Task: estimate the r2SCAN result for CaPd₂Al₃ [P6/mmm].
Answer: volume per atom 17.9 Å3/atom
Measurements on it find a volume of 17.88 Å³/atom (293 K, diffraction).

Task: estimate the r2SCAN+U result for Li₂FeCrO₄ [R3̄m].
Answer: maximum on-site magnetic moment 3.99 μB, magnetic polarization J 0.00 T and energy change from FM to the most stable non-FM ordering -3.2 meV per magnetic atom

Task: estimate the HSE06 result for Ba₂SnTcO₆ [P4/mmm].
Answer: volume per atom 13.5 Å3/atom

Q: What does PBE give for LuMn₂Ge₂ [I4/mmm]?
A: The volume per atom is 16.4 Å3/atom.

Q: What does r2SCAN give for K₂PdP₂ [Cmcm]?
A: The E_f is -0.64 eV/atom.

Q: What does r2SCAN give for KAuTe [R3m]?
A: The mass per unit volume is 5.91 g cm⁻³ and the total DOS at the Fermi energy is 0.026 per eV per atom.

Q: What does PBE give for LiI (lithium iodide) [Pnma]?
A: The E_f is -1.23 eV/atom.
Experimentally, LiI (cubic, Fm-3m) has a formation enthalpy of -270.3 kJ/mol (298 K).

Task: estimate the r2SCAN result for Sc2FeRh5B2 [P4/mbm].
Answer: E_f -0.81 eV/atom

Q: What does PBE give for ScIrSi₂ [Pnma]?
A: The magnetic moment per atom is 0.00 μB per atom.

Task: estimate the r2SCAN result for ZnAl₃SiN₅ [P1].
Answer: B0 211 GPa

Task: estimate the PBE result for Sc₂NiGe [Pmn2₁].
Answer: magnetic moment per atom 0.00 μB per atom

Task: estimate the HSE06+D3 result for YHBr₂ [P6₃/mmc].
Answer: magnetic moment per atom 0.00 μB per atom